Simulation summary

When AgCCa2Ir (space group No. 123) is calculated with SCAN, the computed electronic band gap is 0.0 eV.
When Ba2BiO6Sc (space group No. 148) is calculated with DD-RSH-CAM, the computed electronic band gap is 4.7 eV.
When Al5Cu2Rh3 (space group No. 123) is calculated with HSE06 hybrid DFT, the computed electronic band gap is 0.0 eV.
We ran PBE0 on H6RbRuY (space group No. 216) and found that its computed electronic band gap is 4.2 eV.
When Ga5InN6 (space group No. 156) is calculated with DSH+SOC, the computed electronic band gap is 2.1 eV.
We ran optB88-vdW on AuTi4Zn (space group No. 123) (in the unit cell of Ti4NiZn) and found that its computed electronic band gap is 0.0 eV.
When Au4Cr (space group No. 12) is calculated with MS-PBEl, the computed electronic band gap is 0.0 eV.
We ran GW (G₀W₀@r2SCAN) on InO6ScZn3 (space group No. 160) and found that its computed electronic band gap is 3.1 eV.
When CuPSSi (space group No. 160) is calculated with HSE06 hybrid DFT, the computed electronic band gap is 1.0 eV.
We ran DD-r2SCANH on AlBO4Zn (space group No. 82) ((001) in-plane biaxial strain of +0.8%) and found that its computed electronic band gap is 8.0 eV.
We ran HSE06 hybrid DFT on Ca3F8Sr (space group No. 221) and found that its computed electronic band gap is 9.2 eV.
In the lab, MnGa2Se4 (I-4) shows a band gap of 2.5 eV (single crystal, 298 K, optical absorption edge). When manganese selenogallate (space group No. 82) is calculated with HSE06 hybrid DFT, the computed electronic band gap is 2.3 eV.
We ran r2SCAN meta-GGA on CsF4KO2W (space group No. 8) ((001) in-plane biaxial strain of +3%) and found that its computed electronic band gap is 3.5 eV.
When CaNi4O8 (space group No. 166) (-1.5% axial strain along [0001] at fixed cross-section) is calculated with HSE06 hybrid DFT, the computed electronic band gap is 1.6 eV.
When Au2KRbS2 (space group No. 38) is calculated with DFT (PBEsol), the computed electronic band gap is 1.8 eV.
When S3Se5 (space group No. 1) (at 6 GPa) is calculated with M05-2X, the computed electronic band gap is 4.2 eV.
We ran rVV10 on Cu2TeBr6 (space group R-3) (+1.2% uniaxial strain along [1-100]) and found that its computed electronic band gap is 1.0 eV.
We ran mTASK on InO2Rb (space group No. 160) (in the unit cell of KInO2) and found that its computed electronic band gap is 4.4 eV.
When Hf2S4Se2Ti (space group No. 156) is calculated with r2SCAN+D3(BJ), the computed electronic band gap is 0.4 eV.
When GaIn3LuN5 (space group No. 160) is calculated with AM05, the computed electronic band gap is 0.3 eV.
When davemaoite (monocalcium silicate) (space group No. 221) ((110) in-plane biaxial strain of +4.5%, no out-of-plane cell relaxation) is calculated with B1WC, the computed electronic band gap is 4.3 eV.
When CPb2SiSn4 (space group No. 82) is calculated with DFT-LDA, the computed electronic band gap is 0.0 eV.
When BaCa2O2SrTe2 (space group No. 156) ((0001) in-plane biaxial strain of +3.6%, no out-of-plane cell relaxation) is calculated with HSE06 hybrid DFT, the computed electronic band gap is 2.9 eV.
We ran HSE06 hybrid DFT on C2N2S2Zn (space group No. 12) and found that its computed electronic band gap is 4.4 eV.